Task: estimate the GW (G0W0 from PBE) result for Na2O (Pn-3m).
Answer: calculated min. direct gap 1.332 eV

Task: estimate the DFT (PBEsol) result for ordered Zr0.5Ti0.5Cu (Amm2) (-0.8% (100) biaxial strain).
Answer: distance from Zr to its farthest first-shell neighbor 3.175 Å and strain perpendicular to the (100) plane 0.811 %

Task: estimate the DFT (PBE) result for WS2 (tungsten disulphide) (P6_3/mmc) (+2.4% [11-20] uniaxial strain, lateral dimensions fixed).
Answer: calculated VBM–CBM gap 0.88 eV
Measurements on unstrained WS2 (P63/mmc) find a band gap of 1.4 eV (indirect, bulk).

Q: What does DFT (PBEsol) give for Si (elemental silicon) (C2/m) (under uniaxial strain of +2.4% in the [100] direction) (remark: without LO-TO splitting)?
A: The top zone-centre optical mode is 528 1/cm.
In experiments on unstrained Si (diamond, Fd-3m), the highest zone-centre phonon is 519.5 cm⁻¹ (Raman).

Task: estimate the Tersoff (force field) result for ordered Ge0.9Si0.1 (R3m) (-1.2% (0001) biaxial strain).
Answer: cell volume per atom 21.9 A^3/atom

Q: What does DFT (PBEsol) give for Zn3P2 (trizinc diphosphide) (Pn-3m)?
A: The a-axis lattice constant is 5.619 Å, the density is 4.832 g/cc and the ⟨d_NN⟩ is 2.433 Å.
Measurements on Zn3P2 (tetragonal, P42/nmc) find a density of 4.55 g/cm³ (286 K).

Q: What does HSE06@PBE give for LiAgP2S6 (C2) (-1.5% biaxial strain in the (010) plane)?
A: The calculated VBM–CBM gap is 2.33 eV.

Task: estimate the MACE-MPA-0 (machine-learned potential) result for Zr3Si3N8 (R3).
Answer: bulk elastic modulus 128 GPa

Q: What does PET-OMat-S (machine-learned potential) give for delafossite CuInO2 (R-3m) (-0.5% biaxial strain in the (10-10) plane) (remark: without LO-TO splitting)?
A: The top zone-centre optical mode is 635 1/cm.
When unstrained CuInO2 (3-layer polytype, R-3m) is measured, the highest zone-centre phonon is 678 cm⁻¹ (powder, Raman).

Q: What does rSCAN give for InBiO4 (Cmcm)?
A: The calculated min. direct gap is 0.465 eV.

Q: What does r²SCAN+rVV10 give for NaAg4P2 (R-3m)?
A: The electronic density of states near the Fermi level (within about 0.2 eV) is 0.252 states/eV per atom.

Q: What does DFT (PBE) give for TaSi (Cmmm)?
A: The lowest zone-center optical phonon frequency (negative if imaginary) is -90.81 1/cm.

Q: What does DFT (PBE) give for a free-standing 2D crystal of TiSn2Se6 (uniaxial strain of +1.5% parallel to the shortest primitive vector)?
A: The electron affinity (EA) is 5.69 eV.

Task: estimate the r²SCAN+D3(BJ) result for GaBNAs (P-6m2) (at 0.5 GPa).
Answer: cell volume per atom 17.1 A^3/atom

Task: estimate the DFT-LDA result for SrYGaO4 (I4mm) (at 4 GPa).
Answer: m_e* 0.57 m_0

Task: estimate the r²SCAN+rVV10 result for In4Al2As3Sb3 (C2) (on the lattice of In4Ga2As3Sb3).
Answer: calculated VBM–CBM gap 0.57 eV